compound; symmetry; case; theory; calculated lowest direct bandgap [eV]; measured
CuBiF₄; R-3m; at 7.5 gigapascals; HSE03; 2.421; -
ordered Al₀.₇₅In₀.₂₅N; R-3m; at 20 gigapascals; r²SCAN; 4.390; -
ordered Zr₀.₅Ti₀.₅O₂; P-4m2; at 8 gigapascals; HSE; 4.088; Zr0.5Ti0.5O2 (alloy, Pbcn) at ambient pressure: band gap 3.65 eV (diffuse reflectance at room temperature)
In2Ga2Se3Te; Cm; +1% biaxial strain in the (100) plane; HSE06@PBE; 0.534; -
BiSbSe₂Te; -; freestanding sheet, under an in-plane biaxial strain of +3%; HSE06@PBE; 1.516; -
HfSnS₄; -; freestanding sheet; HSE03; 1.629; -
ordered Ga₀.₅Al₀.₅N; P-6m2; -; GW (G0W0@PBEsol); 2.898; -
monoclinic AlGaO₃; C2/m; -; GGA-PBEsol; 3.212; AlGaO3 (alloy, R-3c): band gap 6.45 eV (film, XPS energy-loss onset)